Computed values

SevenNet-l3i5+D3(BJ) (machine-learned potential) predicts that AgCuI₂ [P3m1] has an elastic modulus C44 of 4.69 GPa.

DFT (PBEsol) gives Ba₂ZrRuO₆ [Fm-3m] (cell parameters taken from Ba₂TiRuO₆) an elastic modulus C44 of 90.92 GPa, a highest spin magnetic moment among all atomic sites of 1.010 Bohr magnetons, a VRH Poisson's ratio of 0.293, a polycrystalline P-wave velocity of 7.343 km s⁻¹, a transverse sound velocity vt of the polycrystalline aggregate of 3.974 km s⁻¹ and a θD^el of 568.9 K.

EAM (force field) predicts that ZrTa [P-3m1] (remark: doubtful: it relaxed to a cell whose proportions differ from the given one's by over 8%) has an elastic modulus C44 of 25.57 GPa and a VRH Poisson's ratio of 0.420.

DFT (PBE) gives Pd [Fm-3m] an elastic modulus C44 of 73.05 GPa, a VRH Poisson's ratio of 0.368, a polycrystalline P-wave velocity of 4.544 km s⁻¹, a transverse sound velocity vt of the polycrystalline aggregate of 2.079 km s⁻¹ and a θD^el of 279.9 K. In the lab, it shows a C44 of 71.73 GPa (fcc, single crystal, 300 K, adiabatic), a Poisson's ratio of 0.393 (polycrystal, 291 K, cast), a longitudinal speed of sound of 4.68 km/s (polycrystal), a transverse speed of sound of 1932 m/s (polycrystal, 293 K) and a Debye temperature of 274 K (compiled low-temperature limit).

PET-MAD-S 1.6 (machine-learned potential) predicts that ordered ZnS₀.₂Te₀.₈ [R3m] has an elastic modulus C44 of 22.99 GPa, a VRH Poisson's ratio of 0.285, a polycrystalline P-wave velocity of 3.957 km s⁻¹, a transverse sound velocity vt of the polycrystalline aggregate of 2.171 km s⁻¹ and a θD^el of 241.1 K.

PET-OMat-S (machine-learned potential) gives RuNiAg₂ [P4/mmm] an elastic modulus C44 of 63.63 GPa, a VRH Poisson's ratio of 0.363, a polycrystalline P-wave velocity of 4.221 km s⁻¹, a transverse sound velocity vt of the polycrystalline aggregate of 1.956 km s⁻¹ and a θD^el of 266.2 K.

SevenNet-l3i5 (machine-learned potential) predicts that ordered Si₀.₅Ge₀.₅ [P6₃/mmc] (cell parameters taken from SiSn) has an elastic modulus C44 of 6.71 GPa, a VRH Poisson's ratio of 0.274, a polycrystalline P-wave velocity of 2.649 km s⁻¹, a transverse sound velocity vt of the polycrystalline aggregate of 1.479 km s⁻¹ and a θD^el of 172.2 K.

DFT (PBE) predicts that La2PN [P4/mmm] has an elastic modulus C44 of 45.42 GPa, a VRH Poisson's ratio of 0.244, a polycrystalline P-wave velocity of 5.264 km s⁻¹, a transverse sound velocity vt of the polycrystalline aggregate of 3.065 km s⁻¹ and a θD^el of 353.3 K.